Calculated properties

LiSmS2 in R-3m | r²SCAN | ρ_calc 4.28 g/cm³ | E_hull (compound itself excluded from the hull) -11 meV/atom
solid solution of 20 mol% MoS2 in WS2, Nb-doped at a level of 10^20.6 cm⁻³, after growth at 700 °C with anion share 1 | Our DFT code (r2SCAN) (remark: in holes, at the solubility limit) | log₁₀(doping limit/cm⁻³) 20.35
Br|Ge2Si2|CN at +1.5% strain with 8×10¹² electrons per cm² | Our DFT code (LDA, rigid bands) | ΔEg (Stark) 65 meV | VG -0.280 V | capacitance-equivalent oxide thickness 1.53 nm
Cu2Lu in I4/mmm, tetragonal | r²SCAN | ρ_calc 10.28 g/cm³ | E_hull (compound itself excluded from the hull) 60 meV/atom | cohesion energy 4.24 eV per atom | electronic density of states at the Fermi level N(EF) 0.34 per eV per atom
Cu/Rh(100) system at a growth temperature of 400 K and a deposition flux of 0.5 monolayers/s | VASP (PBE) | surface diffusion barrier on terraces 0.561 eV | activation barrier for downward interlayer transport 0.402 eV | log10 island density (cm^-2) 12.53 | relative exposed seed area (1 ML deposited) 7.63 % | fraction of atoms that exchange places with seed atoms 0.0 %
MoSi2-type Ti2Pd in I4/mmm | r²SCAN | volume 15.9 Å^3/atom; vs measured: volume = 16.00 Å³/atom (diffraction)
silicon face of cubic SiC(111) functionalized with an equimolar monolayer of bromine, CN and iodine and strained by +3% | GGA-PBEsol | energy of grafting 0.126 eV per site
CaRbSb in P4/nmm, tetragonal | HSE | calculated band gap 2.24 eV